Calculated properties

Ga1 In2 N6 Sc3 (space group Pm)
functional: GW (G0W0@r2SCAN)
theoretical band gap: 2.31 eV

monoclinic Ba2BiTaO6, -4.5% axial strain in the [010] direction
functional: PBEsol
theoretical band gap: 2.05 eV
experiment: Ba2BiTaO6 (R-3): band gap = 3.2 eV (film, 40 nm, optical absorption)